Computed values

Crystal, Space group, Case, experiment, Theory, Result
CuGeO2, P4/nmm, -, -, rVV10, ρ_calc 5.032 g/cm³; mean distance to the closest neighbouring atom 1.987 Å; cell parameter a 3.778 Å; unit-cell parameter c 7.776 Å; ⟨d⟩ from the Cu site to its 4 NNs 1.933 Å
MgSrB8, Pmn21, -, -, PBE, ρ_calc 3.316 g/cm³; mean distance to the closest neighbouring atom 1.898 Å; cell parameter a 4.425 Å; b-axis lattice constant 5.573 Å; unit-cell parameter c 8.059 Å; ⟨d⟩ from the Sr site to its 15 NNs 2.818 Å
Co2ZnTe4, Fd-3m, -, -, PBE, ρ_calc 6.992 g/cm³; mean distance to the closest neighbouring atom 2.592 Å; cell parameter a 10.96 Å; ⟨d⟩ from the Co site to its 6 NNs 2.578 Å
MgSiAs2, Pna21, -, -, LDA, ρ_calc 3.649 g/cm³; mean distance to the closest neighbouring atom 2.398 Å; cell parameter a 6.800 Å; b-axis lattice constant 8.256 Å; unit-cell parameter c 6.557 Å; ⟨d⟩ from the As site to its 2 NNs 2.349 Å
2H-CuScO2, P63/mmc, -, "a = 3.216, c = 11.407 Å (100 K, diffraction)", PBE, ρ_calc 4.479 g/cm³; mean distance to the closest neighbouring atom 1.912 Å; cell parameter a 3.244 Å; unit-cell parameter c 11.43 Å; ⟨d⟩ from the Sc site to its 6 NNs 2.132 Å
CrTi2S2Se4, P3m1, -, -, rev-vdW-DF2, ρ_calc 4.872 g/cm³; mean distance to the closest neighbouring atom 2.467 Å; cell parameter a 3.454 Å; unit-cell parameter c 17.41 Å; ⟨d⟩ from the Cr site to its 6 NNs 2.425 Å
NbTiN2, P-6, -, -, PBEsol, ρ_calc 6.468 g/cm³; mean distance to the closest neighbouring atom 2.028 Å; cell parameter a 5.118 Å; unit-cell parameter c 5.732 Å; mean first-shell distance at the Ti site 2.048 Å
NiPdPtCo, Pmmm, -, -, PBEsol, ρ_calc 13.58 g/cm³; mean distance to the closest neighbouring atom 2.602 Å; cell parameter a 3.592 Å; b-axis lattice constant 3.766 Å; unit-cell parameter c 3.789 Å; ⟨d⟩ from the Co site to its 12 NNs 2.628 Å
WC-type vanadium(III) nitride, -, -, VN (Fm-3m): density = 6.1 g/cm³ (given as specific gravity), PBEsol, ρ_calc 6.471 g/cm³; mean distance to the closest neighbouring atom 2.041 Å; cell parameter a 2.710 Å; unit-cell parameter c 2.621 Å; ⟨d⟩ from the V site to its 6 NNs 2.041 Å
Na4H3F, Pm-3m, -0.5% uniaxial deformation along [110], -, PBEsol, ρ_calc 1.776 g/cm³; mean distance to the closest neighbouring atom 2.368 Å; shortest H–X distance (X in the first shell) 2.368 Å; first-shell H bond distance (max.) 2.375 Å; ⟨ε⊥⟩ 0.098 %
CdPt3, Pm-3m, -, "a = 3.977 Å (α', ordered Cu3Au type)", PBE, ρ_calc 17.65 g/cm³; mean distance to the closest neighbouring atom 2.852 Å; cell parameter a 4.034 Å; ⟨d⟩ from the Cd site to its 12 NNs 2.852 Å
CuSi3, P-6m2, -, -, PBE, ρ_calc 4.462 g/cm³; mean distance to the closest neighbouring atom 2.631 Å; cell parameter a 2.664 Å; unit-cell parameter c 8.948 Å; ⟨d⟩ from the Cu site to its 12 NNs 2.642 Å